r2SCAN+rVV10 gives monoclinic Tb3Si2S8I (C2/c, No. 15) a volume of 22.3 Å³ per atom. In the lab, it shows a volume of 22.37 Å³/atom (diffraction).
r2SCAN+rVV10 gives orthorhombic CdAlBiTe (Pmn21, No. 31) a volume of 33.0 Å³ per atom.
r2SCAN predicts that CdSiAsP (I212121) has a volume of 22.5 Å³ per atom.
r2SCAN predicts that orthorhombic Ta3SiC (Cmcm, No. 63) has a volume of 14.2 Å³ per atom.
r2SCAN predicts that Fe4In (I4/m) has a volume of 13.6 Å³ per atom.
r2SCAN+rVV10 predicts that orthorhombic La2RhSi (Amm2, No. 38) has a volume of 24.7 Å³ per atom.
HSE06 gives Cu2CdSiO4 (I-4) a volume of 11.6 Å³ per atom.
r2SCAN+rVV10 gives Sc2V2C3 (C2/m) a volume of 12.2 Å³ per atom.